Simulation summary

Crystal	Symmetry	Case	Functional	Volume [Å³ per atom]	experiment
InI	No. 63	+1.6% uniaxial strain parallel to [010]	PET-OMat-S+D3(BJ) (machine-learned potential)	36	unstrained InI (Cmcm): volume 37.20 Å³/atom (diffraction)